Computed values

* tetragonal HfSiC₂ (No. 115), -1% biaxial strain parallel to (001): DFT-r2SCAN lattice strain perpendicular to the (001) planes 0.870 %
* trigonal In₂AlN₃ (indium aluminum nitride) (No. 156): DFT-PBEsol (remark: doubtful: the gap is so narrow that the bands may be inverted) mh* (harmonic average over directions) 0.140 m₀
* chalcopyrite InCuS₂ (No. 122): DFT-PBEsol volume per atom 20.8 Å³/atom [measured: volume = 21.22 Å³/atom (diffraction)]
* rock-salt LaTe: DFT (LDA) formation energy per atom -1.62 eV/atom [measured: formation enthalpy = -279.2 kJ/mol (298 K, Knudsen effusion mass spectrometry)]
* MgZn2O3 (I4/mmm), -1.5% uniaxial strain along [001]: DFT-PBEsol E_strained − E_unstrained 1.455 meV per atom
* rock-salt ZrN (Fm-3m), -0.75% biaxial strain in the (001) plane: DFT-PBEsol resistivity–mean free path product in the basal plane 6.539 10⁻¹⁶ Ω m², ρλ product along [001] 6.638 10⁻¹⁶ Ω m², E_strained − E_unstrained 2.739 meV per atom, mean in-plane normal stress in the tension-positive convention -5.119 GPa
* rhombohedral AlBN₂ (No. 160): DFT-PBEsol cell length a 2.847 Å, c-axis length 14.01 Å, theoretical density 3.333 g/cm³, mean nearest-neighbor separation 1.642 Å, d_min(Al–first shell) 1.805 Å, distance from Al to its farthest first-shell neighbor 1.881 Å
* AlB2-type ZrB₂ (No. 191), -0.8% biaxial strain parallel to (112̄0): DFT-PBEsol (remark: without LO-TO splitting) ω_max(Γ) 809 cm-1